DFT results

We ran PBE on a neutral C monovacancy in hafnium indium carbide MAX phase (32 atoms per supercell) and found that its mean outward relaxation of the nearest neighbours around the defect is 0.070 Å and its maximum change in position of a host atom is 0.071 Å.

We ran PET-OMat-S (machine-learned potential) on Pb6S5Se (100) [C2/m, #12] (thickness t = 6.4 Å) and found that its specific surface energy is 0.46 J m⁻².

When Bi4Sb4SeS5Te6 [Pm, #6] is calculated with LDA, the hole eff. mass (directional harmonic avg.) is 0.211 mₑ.

We ran PBEsol on ZnCd4Te5 [R3m, #160] (remark: without LO-TO splitting) and found that its highest Γ-point phonon frequency is 183 cm^-1.

When hexagonal zinc telluride [P6_3mc, #186] is calculated with PBEsol, the volume is 27.9 Å³ per atom. When it is measured, the volume is 27.59 Å³/atom (diffraction).

We ran PBE on the (10-10) surface of TaV2Nb3N6 [P-62m] (13.0 Å film) and found that its specific surface energy is 2.71 J m⁻².

We ran PBEsol on a (0001) film of Sb (about 15 Å thick, with As for the outermost Sb) (remark: doubtful) and found that its electron work function is 4.96 eV.

When a Zn-on-Al substitution in Al2Mo4CN [P-3m1, #164] (12.5% Zn doping) is calculated with PBE (remark: doubtful: the cells may differ in a second way, such as a distortion that only some of them made, so their differences needn't come from the stated change), the lattice constant a is 2.965 Å, the unit cell dimension c is 13.81 Å, the average bond length at the dopant site (12 nearest neighbors) is 2.893 Å and the ΔV/V (per-atom volumes) is -0.128 %.